At the MACE-MPA-0 (machine-learned potential) level, PtCuGa intermetallic (F-43m) shows a formation energy of -0.2 eV/atom.

At the PET-OMat-S (machine-learned potential) level, K2ClBr (R-3m) shows a formation energy of -2.0 eV/atom.

According to MACE-MPA-0 (machine-learned potential), NaMg14Nb (P-6m2) has a formation energy of 0.1 eV/atom.

At the RPBE level, Pb5S4Se (I-4m2) shows a formation energy of -0.5 eV/atom.

According to PBE, NaBiPb2O6 (P4mm) has a formation energy of -1.0 eV/atom.

At the r²SCAN+D3(BJ) level, Bi8Te9 (R-3m) (remark: doubtful: it includes the strain energy of another functional's geometry) shows a formation energy of -0.2 eV/atom. Experimentally, it has a formation enthalpy of -286.9 kJ/mol (powder, 298 K, EMF of concentration cells).

According to LDA, Ni3SnBi intermetallic (P-6m2) has a formation energy of 0.1 eV/atom.

At the optB86b-vdW level, Ca2SbPO6 (Fm-3m) (remark: doubtful: it includes the strain energy of another functional's geometry) shows a formation energy of -2.3 eV/atom.

At the LDA level, In6AlN7 (C2/m) (remark: doubtful: it includes the strain energy of another functional's geometry) shows a formation energy of -0.4 eV/atom.

At the optB88-vdW level, InGa2BN4 (Pm) (remark: doubtful: it includes the strain energy of another functional's geometry) shows a formation energy of -0.3 eV/atom.

According to MACE-MPA-0 (machine-learned potential), LiHfZr2 (Pmm2) has a formation energy of 0.2 eV/atom.

According to PET-OMAD-S (machine-learned potential), WMoTe4 (tungsten molybdenum telluride) (P-6m2) (remark: doubtful: it includes the strain energy of another functional's geometry) has a formation energy of -0.1 eV/atom.

According to PBEsol, NaSbS3 (R3c) has a formation energy of -0.3 eV/atom.

According to PET-MAD-S 1.6 (machine-learned potential), AlGaNSb (P3m1) has a formation energy of -0.1 eV/atom.

At the SevenNet-l3i5 (machine-learned potential) level, MgZn3O4 (magnesium zinc oxide) (Pm-3m) shows a formation energy of -1.6 eV/atom.

According to PBEsol, Hg3S2Se (P-3m1) has a formation energy of -0.1 eV/atom.